Simulation summary

1. Nb2Mn21B6 (Fm-3m): r2SCAN saturation magnetic polarisation Js 0.42 T, Fermi-level spin polarization 13 %
2. NaEuCoH6 (#216): r2SCAN saturation magnetic polarisation Js 0.91 T, Fermi-level spin polarization 99 %
3. Fe2Ir3Zn (#123): r2SCAN saturation magnetic polarisation Js 1.31 T, Fermi-level spin polarization -14 %
4. La2AgGa (P4/mmm): r2SCAN saturation magnetic polarisation Js 0.036 T, Fermi-level spin polarization 1 %
5. MnPtSi (Pnma): r2SCAN saturation magnetic polarisation Js 0.94 T, Fermi-level spin polarization 0.0 %; vs measured: saturation moment per atom = 0.9667 μB (powder, in a saturating field, 1.8 K, SQUID magnetometry)
6. Nb4VMo (P-3m1): r2SCAN saturation magnetic polarisation Js 0.12 T, Fermi-level spin polarization -14 %
7. Ca3Fe2O7 (Cmc21): r2SCAN+U saturation magnetic polarisation Js 0.68 T, Fermi-level spin polarization 100 %
8. KCrH2F6 (#15): r2SCAN+U saturation magnetic polarisation Js 0.27 T
9. CoNi2CuN (P4/mmm): r2SCAN saturation magnetic polarisation Js 0.53 T, Fermi-level spin polarization -55 %
10. LiCeP4O12 (C2/c): r2SCAN+U saturation magnetic polarisation Js 0.050 T
11. YCrWO6 (#163): r2SCAN+U saturation magnetic polarisation Js 0.32 T
12. K2(O2)Cl2 (#164): r2SCAN+rVV10 saturation magnetic polarisation Js 0.15 T
13. HfRh2Pt8 (#12): r2SCAN saturation magnetic polarisation Js 0.15 T, Fermi-level spin polarization -1 %
14. Ba6Tc2ON6 (#148): r2SCAN saturation magnetic polarisation Js 0.071 T, Fermi-level spin polarization 98 %
15. Fe3Rh (P4/mmm): r2SCAN saturation magnetic polarisation Js 2.23 T, Fermi-level spin polarization -39 %; vs measured: Fe0.75Rh0.25 (alloy): saturation moment per atom = 2.39 μB (0 K)
16. Co3Ga (Immm): r2SCAN saturation magnetic polarisation Js 1.31 T, Fermi-level spin polarization -50 %